Computed values

According to WC, hexagonal AuCaSb (P6$_{3}$mc) (biaxially strained by +2.4% in the (10$\bar{1}$0) plane) has a density of electronic states g(E) within roughly 0.2 eV on either side of the Fermi level of 0.049 states/eV per atom, an energy difference ΔE with respect to the unstrained lattice of 7.933 meV atom⁻¹ and a ⟨σ$_{∥}$⟩ (tension positive) of 2.101 GPa.
At the DFT (r2SCAN) level, tetragonal ZnSc$_{2}$YN (P4/mmm) shows a C33 of 218.8 GPa, a C44 of 74.02 GPa, a ν$_{VRH}$ of 0.209, an isotropic aggregate V$_{P}$ of 6.568 km/s, an aggregate shear-wave velocity V$_{S}$ of 3.982 km/s and a Debye temperature from elastic wave velocities of 495.6 K.
At the DFT (r2SCAN) level, orthorhombic GaCo$_{6}$Fe$_{5}$ (Cmmm) shows a V/N of 11.5 Å3/atom.
According to rVV10, tetragonal Nb$_{2}$Se (P4/nmm) (biaxially strained by +2% in the (001) plane) has a V/N of 20.3 Å3/atom. Measurements on unstrained Nb2Se (C2/m) find a volume of 18.51 Å³/atom (diffraction).
According to MACE-MPA-0 (machine-learned potential), HfNi6As (P4/mmm) has a V/N of 12.2 Å3/atom.
According to DFT (PBEsol), ZrIr2Si (Cmcm) (-0.75% biaxial strain in the (010) plane) has a density of electronic states g(E) within roughly 0.2 eV on either side of the Fermi level of 0.569 states/eV per atom, an energy difference ΔE with respect to the unstrained lattice of 2.580 meV atom⁻¹ and a ⟨σ$_{∥}$⟩ (tension positive) of -3.590 GPa.
At the DFT-LDA level, tetragonal CoMo$_{8}$ (I4/mmm) (remark: doubtful: it includes the strain energy of another functional's geometry) shows an E$_{f}$ of 0.13 eV/atom.
At the DFT (PBEsol) level, trigonal Al$_{2}$TaTi$_{3}$N$_{2}$ (P$\bar{3}$m1) (P$\bar{3}$m1 chemical order, 17% hetero-pairs) shows a V/N of 13.1 Å3/atom.
According to r²SCAN+D3(BJ), triclinic C$_{16}$H$_{11}$IS (P1) has an E$_{f}$ of -0.01 eV/atom.
According to DFT (PBEsol), tetragonal Zr$_{4}$N$_{2}$O$_{5}$ (I4cm) (biaxially strained by -2% in the (110) plane) has a low-frequency dielectric constant of 24.9.
According to DFT (r2SCAN), orthorhombic In$_{5}$AgY$_{6}$ (Cmmm) (ε_[001] = -0.8%, uniaxial) has a density of electronic states g(E) within roughly 0.4 eV on either side of the Fermi level of 0.569 states/eV per atom.
At the r²SCAN+rVV10 level, rhombohedral SbInPAs (R3m) (pressure: 2 GPa) shows a density of electronic states g(E) within roughly 0.2 eV on either side of the Fermi level of 0.173 states/eV per atom and an average band velocity magnitude at E$_{F}$ of 5.298 10⁵ m/s.